NaCaAu2Si2 in P-6m2, hexagonal, no spin; r2SCAN; volume 19 Å³/atom
BeMnF4 in I-42m; r2SCAN+U; volume 10 Å³/atom
Fe2GeO5 in P-1, triclinic; r2SCAN+U; volume 12 Å³/atom
Na5Mg3Mn2Se10 in C2/m, monoclinic; r2SCAN; volume 22 Å³/atom
NiPd in I41/amd; PBE; volume 13 Å³/atom
Cs2O (cesium oxide) in Pnnm, orthorhombic; r2SCAN; volume 33 Å³/atom [expt.: Cs2O (R-3m): volume = 33.10 Å³/atom (diffraction)]
Cu4TiO4 in Immm, orthorhombic; HSE06; volume 12 Å³/atom
NaGdSiS4 in Pnma, orthorhombic; HSE06; volume 24 Å³/atom